Calculated properties

Within SevenNet-l3i5 (machine-learned potential), Pt3AuInSn (P3m1) (remark: without LO-TO splitting) is found to have a highest phonon wavenumber at q = 0 (without LO–TO splitting) of 155 cm⁻¹.

InZnZrHf (I4/mmm) (at 15 GPa) was studied in r²SCAN (remark: without LO-TO splitting), where its highest phonon wavenumber at q = 0 (without LO–TO splitting) equals 242 cm⁻¹.

Within r²SCAN, NiPdGe (P4/nmm) (ε = +1.5% along [110], all other strain components zero) (remark: without LO-TO splitting) is found to have a highest phonon wavenumber at q = 0 (without LO–TO splitting) of 287 cm⁻¹.

Within r²SCAN, Al2In2As3Sb (R3m) (under uniaxial strain of +2% in the [1-100] direction) (remark: without LO-TO splitting) is found to have a highest phonon wavenumber at q = 0 (without LO–TO splitting) of 359 cm⁻¹.

Within HSE06, Rh2CoTa (P4/mmm) (remark: without LO-TO splitting) is found to have a highest phonon wavenumber at q = 0 (without LO–TO splitting) of 262 cm⁻¹.

AlGa3BP5 (R3m) was studied in PBEsol (remark: without LO-TO splitting), where its highest phonon wavenumber at q = 0 (without LO–TO splitting) equals 703 cm⁻¹.

Within r²SCAN, LuTaN2 (P63/mmc) (remark: without LO-TO splitting) is found to have a highest phonon wavenumber at q = 0 (without LO–TO splitting) of 678 cm⁻¹.

Within r²SCAN, Ga2GeSe (I-42d) (at 2 GPa) (remark: without LO-TO splitting) is found to have a highest phonon wavenumber at q = 0 (without LO–TO splitting) of 306 cm⁻¹.

Zn5HgS3Te3 (P3m1) was studied in r²SCAN (remark: without LO-TO splitting), where its highest phonon wavenumber at q = 0 (without LO–TO splitting) equals 324 cm⁻¹.

Within MACE-MPA-0 (machine-learned potential), B5Bi2As2Sb (R3m) (+2% biaxial strain parallel to (0001), zero out-of-plane strain) (remark: without LO-TO splitting) is found to have a highest phonon wavenumber at q = 0 (without LO–TO splitting) of 474 cm⁻¹.

Within r²SCAN, InGa3As3P (Pm) (remark: without LO-TO splitting) is found to have a highest phonon wavenumber at q = 0 (without LO–TO splitting) of 359 cm⁻¹.

Measurements on InN (F-43m) find a highest zone-centre phonon of 457 cm⁻¹ (film, Raman scattering). Within LDA, wurtzite InN (shear strain of +1.5% between the [1-100] and [0001] directions) (remark: without LO-TO splitting) is found to have a highest phonon wavenumber at q = 0 (without LO–TO splitting) of 579 cm⁻¹.

WC-type TaC (shear strain of +1.12% between the [11-20] and [1-100] directions) was studied in PET-OMat-S (machine-learned potential) (remark: without LO-TO splitting), where its highest phonon wavenumber at q = 0 (without LO–TO splitting) equals 492 cm⁻¹.

Within r²SCAN, HgSiTe (Pmn2_1) (remark: without LO-TO splitting) is found to have a highest phonon wavenumber at q = 0 (without LO–TO splitting) of 230 cm⁻¹.

Within PET-MAD-S 1.6 (machine-learned potential), ZnCd4SeTe4 (I-4m2) (remark: without LO-TO splitting) is found to have a highest phonon wavenumber at q = 0 (without LO–TO splitting) of 185 cm⁻¹.

Within rev-vdW-DF2, In2ZrY (Fm-3m) (remark: without LO-TO splitting) is found to have a highest phonon wavenumber at q = 0 (without LO–TO splitting) of 157 cm⁻¹.

Within MACE-MPA-0 (machine-learned potential), Ni2TiSi2 (I4/mmm) (remark: without LO-TO splitting) is found to have a highest phonon wavenumber at q = 0 (without LO–TO splitting) of 480 cm⁻¹.

MoNiF6 (R-3) was studied in HSE06 (remark: without LO-TO splitting), where its highest phonon wavenumber at q = 0 (without LO–TO splitting) equals 658 cm⁻¹.

Within HSE06, marcasite OsN2 (remark: without LO-TO splitting) is found to have a highest phonon wavenumber at q = 0 (without LO–TO splitting) of 964 cm⁻¹.

SrAuCuGe2 (I-4m2) was studied in PET-OMAD-S (machine-learned potential) (remark: without LO-TO splitting), where its highest phonon wavenumber at q = 0 (without LO–TO splitting) equals 212 cm⁻¹.

Hf3CO2 (Immm) (+2% biaxial strain in the (001) plane) was studied in r²SCAN (remark: without LO-TO splitting), where its highest phonon wavenumber at q = 0 (without LO–TO splitting) equals 694 cm⁻¹.

Zn4CdS3Te2 (R3m) (+0.75% isotropic strain within the (11-20) plane) was studied in PBEsol (remark: without LO-TO splitting), where its highest phonon wavenumber at q = 0 (without LO–TO splitting) equals 325 cm⁻¹.

Sn2Al2Se3S (Fmm2) was studied in r²SCAN (remark: without LO-TO splitting), where its highest phonon wavenumber at q = 0 (without LO–TO splitting) equals 447 cm⁻¹.

Within SevenNet-0 (machine-learned potential), AlRbC2O6 (R-3) (remark: without LO-TO splitting) is found to have a highest phonon wavenumber at q = 0 (without LO–TO splitting) of 1391 cm⁻¹.

PbSrF6 (R-3) (shear strain of +6.75% between the [1-100] and [11-20] directions) was studied in r²SCAN (remark: without LO-TO splitting), where its highest phonon wavenumber at q = 0 (without LO–TO splitting) equals 552 cm⁻¹.

Mg2AgInSe4 (I-42m) (+1.5% biaxial strain in the (100) plane, other dimensions held) was studied in PBEsol (remark: without LO-TO splitting), where its highest phonon wavenumber at q = 0 (without LO–TO splitting) equals 266 cm⁻¹.

Within r²SCAN, Al3B2As5 (Imm2) (remark: without LO-TO splitting) is found to have a highest phonon wavenumber at q = 0 (without LO–TO splitting) of 599 cm⁻¹.

Within PET-OMat-S (machine-learned potential), Mg6SeTe5 (R3) (+1% isotropic strain within the (10-10) plane) (remark: without LO-TO splitting) is found to have a highest phonon wavenumber at q = 0 (without LO–TO splitting) of 263 cm⁻¹.

Within PET-OMat-S (machine-learned potential), Y4Pd3PtBi4 (P-43m) (remark: without LO-TO splitting) is found to have a highest phonon wavenumber at q = 0 (without LO–TO splitting) of 167 cm⁻¹.

Mg2NiZn (Fm-3m) was studied in PET-OMat-S (machine-learned potential) (remark: without LO-TO splitting), where its highest phonon wavenumber at q = 0 (without LO–TO splitting) equals 277 cm⁻¹.

AuSr2As (Fm-3m) was studied in r²SCAN (remark: without LO-TO splitting), where its highest phonon wavenumber at q = 0 (without LO–TO splitting) equals 127 cm⁻¹.

Within PET-OMat-S (machine-learned potential), LaGeN2F (Cmcm) (remark: without LO-TO splitting) is found to have a highest phonon wavenumber at q = 0 (without LO–TO splitting) of 923 cm⁻¹.